Computed values

* AgSe (silver selenide) [#87]: DFT-r2SCAN calculated density 6.243 g/cm^3, average nearest-neighbor distance 2.549 Å, a-axis lattice constant 8.719 Å, c-axis lattice parameter 5.229 Å, ⟨d⟩ from the Ag site to its 4 NNs 2.609 Å
* rock-salt SrO [Fm-3m], +2% biaxial strain in the (110) plane: DFT-HSE06 calculated density 4.860 g/cm^3, average nearest-neighbor distance 2.593 Å, distance from oxygen to the closest atom in its first coordination shell 2.593 Å, maximum first-shell bond length around oxygen 2.635 Å, lattice strain perpendicular to the (110) planes -1.276 %; vs experiment: unstrained SrO (Fm-3m): density 4.9 g/cm³
* Y5AgSe8 [I-4]: DFT-HSE06 calculated density 6.006 g/cm^3, average nearest-neighbor distance 2.842 Å, a-axis lattice constant 8.670 Å, c-axis lattice parameter 8.711 Å, ⟨d⟩ from the Y site to its 8 NNs 3.003 Å
* SrTa2Sb2O11 [#8]: DFT-HSE06 calculated density 5.821 g/cm^3, average nearest-neighbor distance 1.908 Å, a-axis lattice constant 9.347 Å, length of lattice vector b 5.863 Å, c-axis lattice parameter 9.372 Å, angle β between the conventional lattice vectors a and c 105.1 deg
* PbZn2Se2Te [#71]: DFT-r2SCAN calculated density 7.009 g/cm^3, average nearest-neighbor distance 2.669 Å, a-axis lattice constant 3.917 Å, length of lattice vector b 6.248 Å, c-axis lattice parameter 12.07 Å, ⟨d⟩ from the Zn site to its 6 NNs 2.854 Å
* In3S4 (indium sulfide) [#227], -0.5% [001] uniaxial strain: DFT-r2SCAN calculated density 4.654 g/cm^3, average nearest-neighbor distance 2.586 Å, distance from indium to the closest atom in its first coordination shell 2.553 Å, maximum first-shell bond length around indium 2.676 Å, mean ε_trans 0.209 %
* ZnAl2HfN4 (zinc aluminum hafnium nitride) [#6]: DFT-r2SCAN calculated density 6.185 g/cm^3, average nearest-neighbor distance 1.918 Å, a-axis lattice constant 5.287 Å, length of lattice vector b 3.268 Å, c-axis lattice parameter 5.499 Å, angle β between the conventional lattice vectors a and c 90.54 deg
* Sc4LiCu2Zn intermetallic [#166]: DFT-r2SCAN calculated density 4.368 g/cm^3, average nearest-neighbor distance 2.832 Å, a-axis lattice constant 4.661 Å, c-axis lattice parameter 22.99 Å, ⟨d⟩ from the Li site to its 8 NNs 2.887 Å
* LaPd3B (lanthanum palladium boride) [#221]: DFT-PBEsol calculated density 9.477 g/cm^3, average nearest-neighbor distance 2.354 Å, a-axis lattice constant 4.348 Å, ⟨d⟩ from the La site to its 12 NNs 3.074 Å; vs experiment: a = 4.229 Å (diffraction)
* C12H10Cl2CdN2O4 [#2]: r2SCAN+D3(BJ) calculated density 2.115 g/cm^3, average nearest-neighbor distance 1.269 Å, a-axis lattice constant 3.705 Å, length of lattice vector b 6.529 Å, c-axis lattice parameter 14.23 Å, ⟨d⟩ from the Cd site to its 6 NNs 2.539 Å
* FeCoPI [#25]: r2SCAN+rVV10 calculated density 6.096 g/cm^3, average nearest-neighbor distance 2.229 Å, a-axis lattice constant 3.696 Å, length of lattice vector b 3.734 Å, c-axis lattice parameter 5.382 Å, ⟨d⟩ from the I site to its 4 NNs 2.460 Å
* TaRuCu3Pt intermetallic [#8], Cm ordered phase, 33% dissimilar pairs: DFT-r2SCAN calculated density 13.63 g/cm^3, average nearest-neighbor distance 2.467 Å, a-axis lattice constant 8.326 Å, length of lattice vector b 5.083 Å, c-axis lattice parameter 8.246 Å, angle β between the conventional lattice vectors a and c 111.2 deg
* CaP2S4 [I4/m]: DFT-r2SCAN calculated density 2.264 g/cm^3, average nearest-neighbor distance 2.413 Å, a-axis lattice constant 7.333 Å, c-axis lattice parameter 6.280 Å, ⟨d⟩ from the P site to its 4 NNs 2.348 Å
* Ru2Si (ruthenium silicide) [#225]: DFT-r2SCAN calculated density 8.742 g/cm^3, average nearest-neighbor distance 2.422 Å, a-axis lattice constant 5.593 Å, ⟨d⟩ from the Ru site to its 10 NNs 2.646 Å; vs experiment: Ru2Si (Pnma): density 9.749 g/cm³ (X-ray)
* Cs2CuCl3Br [#107]: DFT-r2SCAN calculated density 3.894 g/cm^3, average nearest-neighbor distance 2.737 Å, a-axis lattice constant 5.120 Å, c-axis lattice parameter 16.77 Å, ⟨d⟩ from the Cu site to its 6 NNs 2.506 Å
* Ba2OHI [#1]: DFT-r2SCAN calculated density 4.715 g/cm^3, average nearest-neighbor distance 2.755 Å
* LiCdInTe2Se [#1], P1 ordered phase, 50% dissimilar pairs: DFT-HSE06 calculated density 4.989 g/cm^3, average nearest-neighbor distance 2.665 Å, a-axis lattice constant 7.734 Å, length of lattice vector b 7.739 Å, c-axis lattice parameter 7.755 Å
* Cu3CaTe4 (copper calcium telluride) [#215]: DFT-r2SCAN calculated density 5.873 g/cm^3, average nearest-neighbor distance 2.722 Å, a-axis lattice constant 5.940 Å, ⟨d⟩ from the Ca site to its 10 NNs 2.940 Å
* CsRbCu2H4 [F-43m]: DFT-HSE06 calculated density 4.595 g/cm^3, average nearest-neighbor distance 2.118 Å, a-axis lattice constant 7.965 Å, ⟨d⟩ from the Cs site to its 20 NNs 3.361 Å
* WAl2OF5 [I4mm]: DFT-r2SCAN calculated density 3.691 g/cm^3, average nearest-neighbor distance 2.063 Å, a-axis lattice constant 5.784 Å, c-axis lattice parameter 9.382 Å, ⟨d⟩ from the Al site to its 12 NNs 3.054 Å
* LuAu2 [P6/mmm]: DFT-PBEsol calculated density 15.83 g/cm^3, average nearest-neighbor distance 2.824 Å, a-axis lattice constant 4.638 Å, c-axis lattice parameter 3.204 Å, ⟨d⟩ from the Lu site to its 14 NNs 3.132 Å
* C12H10I2ZnN2O4 [#2]: HSE06+D3 calculated density 2.457 g/cm^3, average nearest-neighbor distance 1.273 Å, a-axis lattice constant 4.007 Å, length of lattice vector b 7.396 Å, c-axis lattice parameter 13.25 Å, ⟨d⟩ from the I site to its 5 NNs 2.949 Å
* Sr3CdPtO6 (strontium cadmium platinum oxide) [#167]: DFT-PBEsol calculated density 7.196 g/cm^3, average nearest-neighbor distance 2.193 Å, a-axis lattice constant 9.551 Å, c-axis lattice parameter 11.68 Å, ⟨d⟩ from the Cd site to its 4 NNs 2.340 Å; vs experiment: a = 9.641, c = 11.594 Å (293 K, diffraction)
* Ru8Al [I4/mmm]: DFT-PBEsol calculated density 11.33 g/cm^3, average nearest-neighbor distance 2.548 Å, a-axis lattice constant 9.386 Å, c-axis lattice parameter 2.781 Å, d_avg (Ru site to first-shell neighbours) 2.725 Å